Simulation summary

Calculations on tetragonal ZrO₂ with DFT-PBE yield a V/N of 11.4 Å^3/atom. When it is measured, the volume is 11.16 Å³/atom (diffraction).